## CuSi₃ (space group R3̄m)
r²SCAN results
ρ_calc: 3.48 g cm⁻³
decomposition energy ΔEd (compound minus competing phases): 78 meV atom⁻¹
atomization energy per atom: 4.42 eV atom⁻¹
DOS at EF: 0.08 per eV per atom

## AgZrO₃ (space group Im3̄)
r²SCAN results
V/N: 12.6 Å³/atom

## Ca4Pd3RhF16 (space group P-1)
HSE06 results
maximum atomic magnetic moment μ_max: 0.51 μ_B
net magnetization: 0.00 T
energy of the lowest non-ferromagnetic order relative to the ferromagnetic state: -109 meV per magnetic atom

## red copper oxide (space group Fd3̄m)
r2SCAN+rVV10 results
V/N: 24.2 Å³/atom
lab value: Cu2O (Pn-3m): volume 12.96 Å³/atom (diffraction)

## BaBiSnF₇ (space group R3̄)
r²SCAN results
formation energy: -3.01 eV atom⁻¹

## KBiTc₂O₆ (space group R3)
r²SCAN results
elastic shear modulus: 74 GPa
E-modulus: 187 GPa

## LiCd2GaTe4 (space group I-42m)
r2SCAN+rVV10 results
V/N: 32.0 Å³/atom

## LiV₆OF₂₃ (space group Cm)
r2SCAN+U+rVV10 results
maximum atomic magnetic moment μ_max: 0.75 μ_B
net magnetization: 0.00 T
energy of the lowest non-ferromagnetic order relative to the ferromagnetic state: -43 meV per magnetic atom